DFT results

Crystal; Symmetry; Case; Method; Atomic volume [Å³/atom]; measured
tetragonal PtFeCo3Ni3; P4mm; biaxial ε∥ = -1%, (001) plane; EAM (force field); 11.3; -
trigonal BiAsTe2; P3m1; -; vdW-DF-cx; 30.9; -
tetragonal IrPtAl2; P4/mmm; biaxial ε∥ = +3%, (001) plane; DFT (PBE); 14.4; -
fcc Ni; -; spins antiparallel between neighbouring (111) planes; DFT-LDA; 10.0; Ni (Fm-3m): volume = 10.94 Å³/atom (diffraction)
tetragonal Ta2Nb2CN3; P4/mmm; under an applied pressure of 2 GPa; DFT (PBE); 10.8; -
cubic SrEuTi2O6; Fm-3m; under an applied pressure of 6 GPa; DFT (PBEsol); 11.4; -
trigonal W2MoReSe8; P3m1; ε_[1-100] = -1%, uniaxial; PBE+D3(BJ); 19.5; -
rock-salt CaS; Fm-3m; -0.75% biaxial strain in the (001) plane; PET-MAD-S 1.6 (machine-learned potential); 22.9; unstrained CaS (Fm-3m): volume = 23.03 Å³/atom (diffraction)
monoclinic CsHSO4; -; biaxial ε∥ = -1.5%, (100) plane; DFT (PBE); 17.3; unstrained CsHSO4 (P21/c): volume = 16.35 Å³/atom (diffraction)
rhombohedral HfNbSi2; R-3m; -; DFT (r2SCAN); 17.9; -
rock-salt ScN; Fm-3m; -; PW91; 11.4; volume = 11.46 Å³/atom (diffraction)
orthorhombic MoGeSi; Pnma; biaxial ε∥ = +2.4%, (001) plane; PET-MAD-S 1.6 (machine-learned potential); 15.4; -
tetragonal CdSnO2; P4mm; under an applied pressure of 1 GPa; rev-vdW-DF2; 16.8; -
orthorhombic NbSi; Cmmm; -; DFT (PBEsol); 15.4; -
zinc-blende CdTe; F-43m; -; DFT (PBEsol); 34.4; volume = 34.01 Å³/atom (diffraction)
trigonal Sn3PtSe8; P-3m1; -; DFT-LDA; 23.5; -